NiFe (Pm-3m) | DFT (LDA) (remark: doubtful: it includes the strain energy of another functional's geometry) | E − E(P4/mmm): 181.3 meV/atom
cadmium(II) sulfide (CdS) (R3m), initial space group R3m, form 2 | DFT-PBE | crystal density: 4.596 g/cc | average nearest-neighbor distance ⟨dNN⟩: 2.568 Å | a: 4.197 Å | lattice constant c: 51.33 Å | minimum Cd–neighbor distance d_min: 2.567 Å; vs lab value: CdS (greenockite, hexagonal, P63mc): density = 4.82 g/cm³
γ′-tetranickel nitride, biaxial ε∥ = -1%, (110) plane | DFT-PBEsol | volume per atom: 10 Å^3/atom
rock-salt silver monochloride (Fm-3m) | PET-OMAD-S (machine-learned potential) | volume per atom: 20 Å^3/atom; vs lab value: volume = 21.33 Å³/atom (diffraction)
diamond-cubic Ge (Fd-3m) | PBE+D3(BJ) | polycrystalline shear modulus in the Voigt-Reuss-Hill approximation: 45.49 GPa | Hill-averaged Young's modulus: 110.0 GPa | elastic modulus C11: 107.5 GPa | elastic modulus C12: 40.73 GPa | elastic modulus C44: 55.94 GPa | ν_VRH: 0.209; vs lab value: shear modulus = 55 GPa (polycrystal, 298 K), Young's modulus = 132 GPa, C11 = 128.9 GPa (single crystal, 298 K), C12 = 48.3 GPa (single crystal, 298 K, adiabatic), C44 = 68.16 GPa, Poisson's ratio = 0.207 (isotropic average of measured elastic constants)
VGeAl (Fdd2) | SevenNet-l3i5 (machine-learned potential) | ΔHf: -0.3 eV per atom
ordered Sc0.75In0.25N (C2/c) | DFT-PBE | ΔHf: -1.3 eV per atom
ordered W0.5Mo0.5Se0.5Te1.5 (Pm), (001) plane strained biaxially by +2%, remaining dimensions unchanged | PBE+D3(BJ) | calculated electronic band gap: 0.0 eV
ordered Sn0.5Ge1.5SiN4 (Pm), biaxial ε∥ = +1.5%, (001) plane | SCAN | calculated direct gap Eg,dir: 2.866 eV
rock-salt zirconium(III) nitride (Fm-3m), biaxial ε∥ = +1.6%, (001) plane | WC | volume per atom: 12 Å^3/atom; vs lab value: unstrained ZrN (Fm-3m): volume = 11.99 Å³/atom (diffraction)
niobia (Nb2O5) (Pbam), fixed V2O5 cell | PBEsol+U | calculated electronic band gap: 2.3 eV; vs lab value: unstrained Nb2O5 (phase not stated): band gap = 3.4 eV (approximate)
hexagonal GST225, uniaxially strained by +1% along [11-20] | optB88-vdW | volume per atom: 32 Å^3/atom
MoSi3C4 (Cm), uniaxially strained by -2% along [001] | DFT-PBE | a: 20.88 Å | unit-cell parameter b: 3.169 Å | lattice constant c: 5.414 Å | crystal density: 4.272 g/cc | average nearest-neighbor distance ⟨dNN⟩: 1.906 Å | distance from carbon to the closest atom in its first coordination shell: 1.856 Å
In5GaSb6 (C2/m), under an applied pressure of 0.5 GPa | rSCAN | average DOS within approximately ±0.4 eV of the Fermi level: 0.511 states/eV per atom
CeO (Fm-3m) | PBE+SOC (remark: doubtful) | average DOS within approximately ±0.2 eV of the Fermi level: 1.600 states/eV per atom
θ-dinickel silicide | DFT-PBEsol | ΔHf: -0.6 eV per atom; vs lab value: Ni2Si (Pnma): formation enthalpy = -33.6 kcal/mol (298 K)
tantalum(V) oxide (Ta2O5) (Pmmn), uniaxially strained by -1.5% along [010] | HSE06@PBE | calculated direct gap Eg,dir: 4.863 eV; vs lab value: unstrained Ta2O5 (Amm2): band gap = 4.0 eV (powder, diffuse reflectance)
Sr2PbTiO6 (P4mm) | DFT-PBE | mh* (harmonic average over directions): 1.550 m_0
TiTaSiGe (Pmmm) | PET-OMat-S (machine-learned potential) | minimum optical phonon frequency ω_min at the Γ point (imaginary modes negative): -35.36 cm^-1
Ti3IrSi4 (Pm) | DFT (LDA) | volume per atom: 14 Å^3/atom
InGa2AsSb2 (I-4m2) | SevenNet-l3i5+D3(BJ) (machine-learned potential) | volume per atom: 29 Å^3/atom
β-beryllium monoxide | PW91 (remark: doubtful: it includes the strain energy of another functional's geometry) | total energy per atom referenced to the wurtzite (B4) structure: 32.17 meV/atom
51R-carborundum (R3m), biaxial ε∥ = -0.8%, (0001) plane | PET-OMat-S (machine-learned potential) | E(ε) − E(0): 2.486 meV/atom | ⟨σ∥⟩ (tension positive): -4.805 GPa
Ca2LaTaO6 (Pmm2) | DFT-PBEsol | crystal density: 4.874 g/cc | average nearest-neighbor distance ⟨dNN⟩: 2.046 Å | a: 3.891 Å | unit-cell parameter b: 7.781 Å | lattice constant c: 5.582 Å | avg. NN distance at the Ca site (6 neighbors): 2.482 Å
ScInN2 (R-3m) | PET-MAD-S 1.6+D3(BJ) (machine-learned potential) | polycrystalline shear modulus in the Voigt-Reuss-Hill approximation: 119.4 GPa | Hill-averaged Young's modulus: 299.0 GPa | elastic modulus C11: 396.4 GPa | elastic modulus C12: 113.3 GPa | elastic modulus C13: 100.6 GPa | elastic modulus C33: 384.4 GPa
Sr3B2Mn3O12 (P-62m) | DFT-r2SCAN | highest spin moment of any atom: 2.920 Bohr magnetons
ordered In0.25Ga0.75Sb (P3m1), (0001) plane strained biaxially by +3%, remaining dimensions unchanged | PET-OMat-S (machine-learned potential) | E(ε) − E(0): 16.61 meV/atom | ⟨σ∥⟩ (tension positive): 2.608 GPa
Zr2W2C3 (R3m) | DFT-r2SCAN | volume per atom: 13 Å^3/atom
WMoCSi (Pmm2) | PET-OMAD-S (machine-learned potential) | incompressibility: 249 GPa
RhNi2Cu2 (I4/mmm) | DFT-PBE | net spin moment: 0.3 μB/atom
LiInTe2 (R3m), +2% biaxial strain in the (0001) plane | DFT-PBEsol | out-of-plane strain ε⊥ for the (0001) orientation: -1.616 %
Sn3S2Se (Immm), -3% biaxial strain in the (100) plane, other dimensions held | PET-OMAD-S (machine-learned potential) | E(ε) − E(0): 18.56 meV/atom | ⟨σ∥⟩ (tension positive): -4.397 GPa